Calculated properties

TaS (space group P-6m2, No. 187); r²SCAN; bulk elastic modulus 209 GPa
Ga<sub>2</sub>Al<sub>3</sub>P<sub>4</sub>As (space group Imm2, No. 44), at 8 GPa; r²SCAN; mean atomic volume 19.3 Å^3/atom
Zr<sub>3</sub>SnO<sub>8</sub> (space group P-43m, No. 215); HSE12s+SOC; computed band gap E<sub>g</sub> 6.17 eV
BaNaMg2In2 (space group P-3m1), on the lattice of BaCaMg2In2; GGA-PBEsol; electronic DOS in a window of about ±0.2 eV centered on the Fermi energy 0.675 states/eV per atom; unscreened plasma energy averaged over polarisation directions 3.658 eV; in-plane Drude plasma frequency 3.981 eV; intraband plasma energy for polarisation parallel to the c axis 2.907 eV; ρ<sub>0λ</sub> averaged over transport directions 18.71 10⁻¹⁶ Ω m²; product of resistivity and electron mean free path in the ab plane 15.82 10⁻¹⁶ Ω m²
RbC<sub>2</sub>N<sub>2</sub>Br (space group C2/m, No. 12), (001) plane strained biaxially by -2.25%; GGA-PBEsol (remark: without LO-TO splitting); highest Γ-point phonon frequency 2140 cm⁻¹
ZrV3P2 (space group I4mm); GGA-PBEsol; lowest optical-branch frequency at the BZ center (negative for an imaginary mode) 140.9 cm⁻¹
LiCa<sub>2</sub>SbO (space group P4/mmm, No. 123); TASK; directional harmonic mean hole mass ⟨1/m<sub>h</sub>*⟩⁻¹ 0.191 m_e
In<sub>2</sub>S<sub>3</sub> (space group C2/m, No. 12); HSE06 (remark: without LO-TO splitting); highest Γ-point phonon frequency 314 cm⁻¹ [experimental value: In2S3 (beta, I41/amd): highest zone-centre phonon = 368 cm⁻¹ (300 K, Raman)]
Zr₄CuSnC₂ (space group P6̄m2); GGA-PBEsol; lowest optical-branch frequency at the BZ center (negative for an imaginary mode) 46.29 cm⁻¹
NiSi (space group Pmmn, No. 59), [010]–[100] shear strain: +1.5%; r²SCAN; electronic DOS in a window of about ±0.2 eV centered on the Fermi energy 0.258 states/eV per atom; Fermi velocity averaged over the Fermi surface 5.988 10⁵ m/s; strain energy E<sub>s</sub> 0.990 meV atom⁻¹; shear stress 1.887 GPa
Ag2Au2SnPbO4 (space group C2); HISS+SOC; computed E<sub>g</sub>^dir 2.139 eV
Hg<sub>2</sub>Zn<sub>3</sub>S<sub>3</sub>Te<sub>2</sub> (space group R3m, No. 160), lattice fixed to that of Cd<sub>2</sub>Zn<sub>3</sub>S<sub>3</sub>Te<sub>2</sub>; PET-MAD-S 1.6 (machine-learned potential) (remark: without LO-TO splitting); highest Γ-point phonon frequency 323 cm⁻¹
InGaB<sub>2</sub>N<sub>4</sub> (space group Amm2, No. 38), uniaxial [010] strain of +2.4%; HSE06; computed E<sub>g</sub>^dir 3.119 eV
MgZn<sub>2</sub>Ge<sub>3</sub>As<sub>6</sub> (space group C2, No. 5); r2SCAN+SOC; E<sub>form</sub> -0.23 eV/atom
IrAgTe4 (space group P2/m), at 1 GPa; r²SCAN; mean atomic volume 26.6 Å^3/atom
TaRe2S5Se (space group P3m1); rVV10; single-crystal elastic constant C13 23.87 GPa; single-crystal elastic constant C33 61.05 GPa; single-crystal elastic constant C44 16.92 GPa; largest atomic spin magnetic moment 0.395 Bohr magnetons; Poisson's ratio (Hill) 0.363
FeIr<sub>4</sub> (space group R-3m, No. 166); SevenNet-l3i5 (machine-learned potential); G<sub>H</sub> 102.1 GPa; Young's modulus (Voigt–Reuss–Hill average) 271.8 GPa; single-crystal elastic constant C11 488.9 GPa; single-crystal elastic constant C12 219.9 GPa; single-crystal elastic constant C13 148.9 GPa; single-crystal elastic constant C33 427.5 GPa
Nb<sub>3</sub>Rh<sub>2</sub>Pt (space group P4/mmm, No. 123); r²SCAN; E<sub>form</sub> -0.54 eV/atom
KRhF<sub>6</sub> (space group R-3, No. 148), at 15 GPa; PET-OMat-S (machine-learned potential); lowest optical-branch frequency at the BZ center (negative for an imaginary mode) 171.4 cm⁻¹
TiN (space group F-43m); PET-OMAD-S (machine-learned potential); elastic Debye temperature θ<sub>D</sub> 595.2 K [experimental value: TiN (rock-salt (B1), Fm-3m): Debye temperature = 636 K]
EuAg<sub>2</sub>Si<sub>2</sub> (space group I4/mmm, No. 139); optPBE-vdW; lowest optical-branch frequency at the BZ center (negative for an imaginary mode) 88.32 cm⁻¹
V4NiPd (space group Cmmm), +1.5% biaxial strain in the (001) plane; HSE06; computed band gap E<sub>g</sub> 0.00 eV
Sr<sub>2</sub>Ru<sub>4</sub>Si<sub>3</sub>Ge (space group Amm2, No. 38), at 5 GPa; optB86b-vdW; electronic DOS in a window of about ±0.2 eV centered on the Fermi energy 0.377 states/eV per atom
Ga<sub>6</sub>N<sub>5</sub>P (space group P31m, No. 157); HSE06; computed band gap E<sub>g</sub> 2.48 eV
NbIrCo4 (space group F-43m); GGA-PBEsol; mean atomic volume 11.9 Å^3/atom
RbBiIn<sub>2</sub>I<sub>6</sub> (space group R3, No. 146); MACE-MPA-0 (machine-learned potential); E<sub>form</sub> -0.82 eV/atom
ordered Mg<sub>0.25</sub>Hg<sub>0.75</sub>O (space group Cmmm, No. 65); TASK; electronic DOS in a window of about ±0.4 eV centered on the Fermi energy 0.101 states/eV per atom
Pd4AuSn (space group C2/m), +1.5% uniaxial strain along [001], other dimensions held; HSE06; electronic DOS in a window of about ±0.2 eV centered on the Fermi energy 0.291 states/eV per atom; strain energy E<sub>s</sub> 2.073 meV atom⁻¹; tension-positive uniaxial stress 2.737 GPa
Au<sub>4</sub>Ca<sub>4</sub>BiSb<sub>3</sub> (space group P-43m, No. 215); HSE06; computed band gap E<sub>g</sub> 0.00 eV
CsLi2As (space group R-3m); r²SCAN; directional harmonic mean hole mass ⟨1/m<sub>h</sub>*⟩⁻¹ 0.427 m_e
Hf2InC (space group R3m); LDA; electronic DOS in a window of about ±0.2 eV centered on the Fermi energy 0.253 states/eV per atom; Fermi velocity averaged over the Fermi surface 6.082 10⁵ m/s; unscreened plasma energy averaged over polarisation directions 3.971 eV; in-plane Drude plasma frequency 4.738 eV; intraband plasma energy for polarisation parallel to the c axis 1.553 eV; ρ<sub>0λ</sub> averaged over transport directions 21.57 10⁻¹⁶ Ω m²
In<sub>4</sub>AlGaN<sub>6</sub> (space group Pm, No. 6); SevenNet-0 (machine-learned potential); E<sub>form</sub> -0.23 eV/atom